First-principles data

Te2Se (space group R3m), (0001) biaxial strain, ε = -1.2% by GW (G0W0@r2SCAN) → theoretical lowest direct bandgap 1.075 eV
Sr3WS6 (space group C2/m) by LDA → theoretical lowest direct bandgap 0.305 eV
InAl5SbAs5 (space group P3m1) by M05-2X → theoretical lowest direct bandgap 3.515 eV
C6H11Cl3O2 (space group P21/c), at 2 GPa by HSE06+D3 → theoretical lowest direct bandgap 7.478 eV
neon (space group Fm-3m) by HSE06+D3 → theoretical lowest direct bandgap 14.65 eV; vs measured: Ne (Fm-3m): band gap 21.58 eV (at an unstated temperature, by optical transmission, on a film)
xenon (space group Fm-3m) by LDA → theoretical lowest direct bandgap 5.841 eV; vs measured: Xe (solid, Fm-3m): band gap 9.28 eV (exciton absorption spectrum)
C4H20B4Cl2N2O6 (space group P-1) by GW (G0W0@r2SCAN) → theoretical lowest direct bandgap 7.210 eV
Mg2CaS3 (space group C2/m) by HSE12 → theoretical lowest direct bandgap 4.899 eV, harmonic mean of the directional hole effective masses 0.511 m₀, VRH shear modulus G 47.72 GPa, aggregate Young's modulus Y (VRH) 117.4 GPa, ν (Hill average) 0.230, aggregate compressional wave velocity VP 7.167 km s⁻¹
TiSOCl6 (space group P-1), P = 2 GPa by HSEsol → theoretical lowest direct bandgap 3.534 eV
MoCu2O4 (space group C2/c) by HSE06 → theoretical lowest direct bandgap 2.068 eV
ZnPbMg2Se4 (space group Pm) by DD-r2SCANH → theoretical lowest direct bandgap 2.692 eV, median optical transition energy 5.914 eV
Na3TeF (space group Pm-3m), (001) biaxial strain, ε = +1% by HSE06 → theoretical lowest direct bandgap 3.265 eV, harmonic mean of the directional hole effective masses 0.760 m₀, ΔE vs. the undeformed cell 0.809 meV/atom, mean in-plane stress (negative in compression) 0.648 GPa
Bi2O2ClBr, sheet, +1% biaxial strain in its plane by HSE06 → theoretical lowest direct bandgap 3.978 eV
ordered Hf0.5Zr0.5S0.25Se1.75 (space group P3m1) by PBEsol0 → theoretical lowest direct bandgap 2.528 eV
ZnPb5S2Te4 (space group Cm) by r²SCAN → theoretical lowest direct bandgap 1.288 eV
Bi2CN2O2 (space group P-3m1), at the lattice parameters of Y2CN2O2 by r2SCAN0 → theoretical lowest direct bandgap 4.327 eV
silver antimony sulfide (space group R-3m) by mBJ → theoretical lowest direct bandgap 1.407 eV; vs measured: AgSbS2 (miargyrite, monoclinic, Cc): band gap 1.72 eV (powder, diffuse reflectance spectroscopy)
Nb4Pb2Ba3O15 (space group P3m1) by PBEsol → theoretical lowest direct bandgap 2.762 eV
C7H5Br2NO2 (space group P-1) by DD-RSH-CAM → theoretical lowest direct bandgap 5.292 eV
ScGa2B3N6 (space group P-62m) by HSE06+D3 → theoretical lowest direct bandgap 2.572 eV
AsOF (space group Cc) by DD-RSH-CAM → theoretical lowest direct bandgap 7.783 eV
Pb7S5Se2 (space group C2/m) by r2SCAN+rVV10 → theoretical lowest direct bandgap 0.577 eV
CdRb2GeSe4 (space group I-4) by HSE06 → theoretical lowest direct bandgap 2.506 eV, harmonic mean of the directional hole effective masses 0.867 m₀
CsH3Cd2S2O10 (space group C2/m) by AM05 → theoretical lowest direct bandgap 3.274 eV